Simulation summary

According to r2SCAN, bromine substituting for chlorine (Br_Cl) in matlockite-type gadolinium oxide chloride (1 in 8) has a calculated maximum gap around the Fermi energy of 4.282 eV and a calculated highest occupied to lowest unoccupied eigenvalue gap of 4.282 eV.

At the HSE12 level, tellurium substituting for sulfur (Te_S) in Be2SSe in P-4m2, No. 115 (1 in 16) shows a calculated maximum gap around the Fermi energy of 3.602 eV and a calculated highest occupied to lowest unoccupied eigenvalue gap of 3.602 eV.

At the BLYP level, Ta4SrO11 in P6322, No. 182 shows a calculated maximum gap around the Fermi energy of 3.599 eV and a calculated highest occupied to lowest unoccupied eigenvalue gap of 3.599 eV.

At the HLE17 level, digallium tetraiodide (GaI2) in C2, No. 5 shows a calculated maximum gap around the Fermi energy of 2.892 eV and a calculated highest occupied to lowest unoccupied eigenvalue gap of 2.892 eV.

At the DD-RSH-CAM level, neutral interstitial fluorine (F_i) in CoBaSe2O8 in R-3, No. 148 (36-atom cell) (remark: doubtful) shows a calculated maximum gap around the Fermi energy of 4.637 eV.

Measurements on undoped SrSnO3 (Pnma) find a band gap of 3.9 eV (powder, 295 K, UV-Vis-NIR reflectance). According to BEEF-vdW, arsenic substituting for tin (As_Sn) in strontium tin oxide (SrSnO3) in Imma, No. 74 (1 in 6) has a calculated maximum gap around the Fermi energy of 1.169 eV and a calculated highest occupied to lowest unoccupied eigenvalue gap of 0.000 eV.

Measurements on undoped GaN (zincblende, F-43m) find a band gap of 3.28 eV (0 K). According to r2SCAN, silver substituting for gallium (Ag_Ga) in beta-gallium mononitride (1 in 16) has a calculated maximum gap around the Fermi energy of 1.254 eV and a calculated highest occupied to lowest unoccupied eigenvalue gap of 0.000 eV.

At the PBE0-1/3 level, Al2InScN4 in Pmm2, No. 25 shows a calculated maximum gap around the Fermi energy of 4.278 eV and a calculated highest occupied to lowest unoccupied eigenvalue gap of 4.278 eV.

At the RS-DDH level, the neutral oxygen self-interstitial (O_i) in NbBiSr2O6 in R3, No. 146 (30-atom cell) (remark: doubtful) shows a calculated maximum gap around the Fermi energy of 1.778 eV.

When CaTiO3 (Pnma) is measured, the band gap is 3.6 eV (orthorhombic). At the DD-r²SCANH level, orthorhombic perovskite calcium titanium trioxide shows a calculated maximum gap around the Fermi energy of 4.315 eV and a calculated highest occupied to lowest unoccupied eigenvalue gap of 4.315 eV.

At the HSE06 level, aluminum substituting for boron (Al_B) in MnB2TiO6 in R-3, No. 148 (12.5% Al) shows a calculated maximum gap around the Fermi energy of 3.281 eV, a calculated highest occupied to lowest unoccupied eigenvalue gap of 3.281 eV, a total spin moment per cell of 20 μB and a largest local magnetic moment (spin contribution) of 4.477 μB.

According to r²SCAN+rVV10, lead substituting for tin (Pb_Sn) in Sr2PbO4-type dicadmium stannate (1 in 4) has a calculated maximum gap around the Fermi energy of 0.856 eV and a calculated highest occupied to lowest unoccupied eigenvalue gap of 0.856 eV.

According to DD-r²SCANH, 2H-CuAlO2 in P63/mmc has a calculated maximum gap around the Fermi energy of 4.047 eV and a calculated highest occupied to lowest unoccupied eigenvalue gap of 4.047 eV.

According to DSH, a neutral O vacancy (site 1 of 2) in CdIn2SnO6 in R3 (30-atom cell) has a calculated maximum gap around the Fermi energy of 1.830 eV and a calculated highest occupied to lowest unoccupied eigenvalue gap of 1.830 eV.

According to HSE06, the neutral lithium vacancy (V_Li) in LiH2AsOF6 in Imma, No. 74 (44-atom cell) has a calculated maximum gap around the Fermi energy of 6.234 eV, a calculated highest occupied to lowest unoccupied eigenvalue gap of 0.110 eV and a total spin moment per cell of 1 μB.

At the HSE06 level, fluorine substituting for oxygen (F_O) (site 3 of 4) in HfSc2BaO6 in Pmc21, No. 26 (8.33% F) shows a calculated maximum gap around the Fermi energy of 5.061 eV and a calculated highest occupied to lowest unoccupied eigenvalue gap of 0.000 eV.

According to HISS+SOC, ZnCd5Mg2S8 in Cm, No. 8 has a calculated maximum gap around the Fermi energy of 3.210 eV and a calculated highest occupied to lowest unoccupied eigenvalue gap of 3.210 eV.

As measured, undoped TaScBa2O6 (Fm-3m) has a band gap of 4.66 eV (powder, diffuse reflectance). At the HSE12s level, the neutral oxygen self-interstitial (O_i) in TaScBa2O6 in Amm2, No. 38 (30-atom cell) (remark: doubtful: the cells may differ in a second way, such as a distortion that only some of them made, so their differences needn't come from the stated change) shows a calculated maximum gap around the Fermi energy of 2.860 eV and a calculated highest occupied to lowest unoccupied eigenvalue gap of 2.860 eV.

According to HSE06, arsenic substituting for phosphorus (As_P) in FeZnPO5 in P-1, No. 2 (1 in 4) (remark: doubtful) has a calculated maximum gap around the Fermi energy of 3.414 eV.

Experimentally, BaTiO3 (P4mm) has a band gap of 3.1 eV (undoped, approximate). According to SG4, tungsten substituting for titanium (W_Ti) (site 1 of 2) in 6H-barium metatitanate (1 in 6) has a calculated maximum gap around the Fermi energy of 1.784 eV and a calculated highest occupied to lowest unoccupied eigenvalue gap of 0.000 eV.

At the HSE06 level, the neutral sulfur vacancy (V_S) (3-fold site) in AlInS2 in Pnma, No. 62 (32-atom cell) shows a calculated maximum gap around the Fermi energy of 0.886 eV and a calculated highest occupied to lowest unoccupied eigenvalue gap of 0.886 eV.

According to HSE06, K2TeSe3 in P21/c, No. 14 has a calculated maximum gap around the Fermi energy of 2.632 eV and a calculated highest occupied to lowest unoccupied eigenvalue gap of 2.632 eV.

According to HSE06, gallium substituting for germanium (Ga_Ge) in SrGeP2O8 in C2/m, No. 12 (1 in 4) has a calculated maximum gap around the Fermi energy of 6.338 eV and a calculated highest occupied to lowest unoccupied eigenvalue gap of 0.000 eV.

At the evGW0@r²SCAN level, Al2Ga6P3As5 in Pm, No. 6 shows a calculated maximum gap around the Fermi energy of 1.868 eV and a calculated highest occupied to lowest unoccupied eigenvalue gap of 1.868 eV.

As measured, BeSe (F-43m) has a band gap of 4.3 eV (adamantine, 300 K). At the HSE06 level, zincblende beryllium selenide in F-43m, No. 216 shows a calculated maximum gap around the Fermi energy of 3.469 eV and a calculated highest occupied to lowest unoccupied eigenvalue gap of 3.469 eV.

At the HISS level, In2CrAlO6 in R3 shows a calculated maximum gap around the Fermi energy of 4.916 eV, a calculated highest occupied to lowest unoccupied eigenvalue gap of 4.916 eV and a largest local magnetic moment (spin contribution) of 2.610 μB.

According to r2SCAN, nickel substituting for titanium (Ni_Ti) in LT-PtTiGe (1 in 8) has a calculated maximum gap around the Fermi energy of 0.278 eV and a calculated highest occupied to lowest unoccupied eigenvalue gap of 0.000 eV.

Experimentally, GeS2 (amorphous) has an optical gap of 3.2 eV (298 K, approximate). According to HSE06, germanium disulphide (GeS2) in I-42d, No. 122 has a calculated maximum gap around the Fermi energy of 3.700 eV and a calculated highest occupied to lowest unoccupied eigenvalue gap of 3.700 eV.

At the DD-r²SCANH level, Rb2KTlI4 in P2/m shows a calculated maximum gap around the Fermi energy of 5.552 eV and a calculated highest occupied to lowest unoccupied eigenvalue gap of 5.552 eV.

According to HSEsol, a neutral sulfur antisite on the cadmium site (S_Cd) (site 3 of 4) in ZnCd4MgS6 in Pm, No. 6 (24-atom cell) has a calculated maximum gap around the Fermi energy of 1.935 eV and a calculated highest occupied to lowest unoccupied eigenvalue gap of 1.935 eV.

According to PBEsol, the neutral cadmium vacancy (V_Cd) (next to 4 S) in Zn2Cd3S3Te2 in I-4m2, No. 119 (30-atom cell) has a calculated maximum gap around the Fermi energy of 0.941 eV and a calculated highest occupied to lowest unoccupied eigenvalue gap of 0.000 eV.

At the HSE06 level, nitrogen substituting for phosphorus (N_P) (site 4 of 4) in GaIn3P2As2 in R3m, No. 160 (1 in 12) shows a calculated maximum gap around the Fermi energy of 0.370 eV and a calculated highest occupied to lowest unoccupied eigenvalue gap of 0.370 eV.